DFT results

ordered In₀.₅Ga₀.₅As (space group P3m1), same cell size and shape as InGaP₂ | DFT (PBE) (remark: doubtful: the gap is so narrow that the bands may be crossed or inverted) | calculated band gap 0.03 eV; vs lab value: In0.5Ga0.5As (alloy, F-43m): band gap = 0.72 eV (polycrystal, 300 K, direct, n = 5e16 to 2.5e18 cm-3, photoconductivity)
GeBiSb₃S₇ (space group P3m1) | rev-vdW-DF2 | calculated band gap 0.39 eV
SrY2Si2 (space group P4mm), +1% uniaxial strain along [001] | B3LYP | calculated band gap 1.04 eV
Ga₂AlP₃ (space group P3m1), same cell size and shape as Ga₂AlAs₃ | PBE0@PBE | calculated band gap 2.26 eV
ordered Sn₀.₂₅Si₀.₇₅O₂ (space group Fmm2) | DFT-LDA | calculated band gap 3.24 eV
RbLuS₂ (space group R-3m), same cell size and shape as CsLuS₂ | DFT-LDA | calculated band gap 2.14 eV; vs lab value: RbLuS2 (R-3m): band gap = 4.0 eV (doped, band edge in photoluminescence excitation)
Nb₂Si₃C₅ (space group R3m) | DFT (PBEsol) | calculated band gap 0.00 eV
scandium aluminate (space group R-3c) | PBEsol0 | calculated band gap 6.53 eV
InAl7N8 (space group P3m1) | HSE06@PBE | calculated band gap 2.60 eV
Zr3TiS5Se3 (space group P3m1) | HSEsol | calculated band gap 0.89 eV
ordered InGa₀.₅Al₀.₅S₃ (space group P-6m2), at 1.5 gigapascals | r2SCAN meta-GGA | calculated band gap 0.86 eV
ordered AlTe₀.₅Se₀.₂₅S₀.₂₅ (space group P3m1), biaxially strained by +1.5% in the (0001) plane | r2SCAN+D4 | calculated band gap 1.25 eV